Computed values

compound	space group	case	method	remark	result	experiment
wolframite InTaO4	P2/c	-	r2SCAN+D3	-	enthalpy of formation -2.65 eV atom⁻¹	-
CaSi2B2O8	Pnma	-	r2SCAN+D4	-	computed bandgap 6.53 eV	-
niobium	-	-	HSEsol	-	cell volume per atom 17.5 Å³/atom	volume 18.07 Å³/atom (diffraction)
Cu3N	Pm-3m	-	AM05	-	enthalpy of formation 0.32 eV atom⁻¹	formation enthalpy 17.78 kcal/mol, or 0.1928 eV/atom (298 K)
wolframite-type MnMoO4	P2/c	-	r2SCAN+D3	D3 may have made this false	spin magnetic moment μS on the manganese atom 3.93 μB	-
C15 LuFe₂	No. 227	-	r2SCAN	-	spin magnetic moment μS on the lutetium atom 0.47 μB; spin magnetic moment μS on the iron atom 2.51 μB	ordered moment 1.67 μB (for Fe, polarized neutron scattering)
KAg₂SbS₃	No. 2	-	r2SCAN+rVV10	-	cell parameter a 6.717 Å; b-axis length 9.344 Å; lattice parameter c 10.838 Å; α 90.40 °; ∠(a, c) 93.34 °; angle between the a and b axes 90.88 °	-
ZrSnS₃	No. 62	-	r2SCAN+rVV10	without LO-TO splitting	top zone-centre optical mode 337 cm^-1	highest zone-centre phonon 331.5 cm⁻¹ (single crystal, 5 K, Raman)
rock-salt tantalum carbide	-	-	r2SCAN0	-	C33 827 GPa; C44 205 GPa; C66 205 GPa	C44 190 GPa (B1, single crystal, neutron data)
BaDy₂CuO₅	No. 62	-	BLYP	4f moments left out	spin magnetic moment μS on the copper atom 0.53 μB	-
Al2SiO4(OH)2	Pnma	-	HSE06	-	cell volume per atom 8.1 Å³/atom	-
Sr-åkermanite (strontium magnesium disilicate)	-	-	r2SCAN	-	enthalpy of formation -3.25 eV atom⁻¹	formation enthalpy -921.74 kcal/mol (298 K)
SrHfO3	Pnma	on the r2SCAN structure	QSGW with the vertex	-	computed minimum direct energy gap 7.61 eV	SrHfO3 (Pnma): band gap 6.1 eV (film, spectroscopic ellipsometry)
antifluorite potassium sulfide	-	-	BEEF-vdW	-	cell parameter a 7.522 Å	a = 7.406 Å (cubic)
ytterbium orthovanadate	No. 141	-	optB86b-vdW	-	net spin moment 0.17 Bohr magnetons per atom	-
indium phosphide	-	after r2SCAN+rVV10 structural relaxation	PBEsol-1/2	-	computed minimum direct energy gap 1.73 eV	band gap 1.35 eV (300 K)
Ag₂Nb(S₂)(P₂S₆)	No. 62	structure relaxed at the r²SCAN level	HSE06	-	computed minimum direct energy gap 2.70 eV	-
Tl-2212 (Tl-2212)	-	-	RPBE	-	cell parameter a 3.946 Å; lattice parameter c 30.776 Å	a = 3.855, b = 3.855, c = 29.318 Å
scheelite-type calcium molybdate	-	-	PET-MAD, harmonic, on a structure that the potential relaxed and DFT didn't	without LO-TO splitting	top zone-centre optical mode 862 cm^-1	highest zone-centre phonon 879 cm⁻¹ (spontaneous Raman)
rhombohedral antimony telluride	No. 166	-	optB88-vdW	-	aggregate shear modulus 17.8 GPa; polycrystalline Young's modulus E 43.8 GPa; effective isotropic Poisson ratio 0.232; C11 67.5 GPa; C12 17.0 GPa; C13 17.1 GPa	shear modulus 18 GPa (polycrystal, 300 K, resonant ultrasound), Young's modulus 45 GPa (polycrystal, 300 K, resonant ultrasound)
Sc₃CrO₆	No. 148	-	HSE06	-	cell parameter a 8.753 Å; lattice parameter c 10.217 Å	a = 8.82, c = 10.22 Å
rhombohedral nickel subsulfide	-	-	HSE06	-	cell parameter a 5.674 Å; lattice parameter c 7.035 Å	a = 5.746, c = 7.134 Å (heazelwoodite, rhombohedral)
antigorite (Mg₄₈Si₃₄O₈₅(OH)₆₂)	-	-	r2SCAN+D4	-	cell parameter a 7.212 Å; b-axis length 9.214 Å; lattice parameter c 43.284 Å; ∠(a, c) 91.20 °	-
orthorhombic perovskite terbium scandate	-	-	AM05	-	cell parameter a 5.698 Å; b-axis length 7.893 Å; lattice parameter c 5.409 Å	a = 5.729, b = 7.917, c = 5.465 Å (diffraction, on the paper's own axes)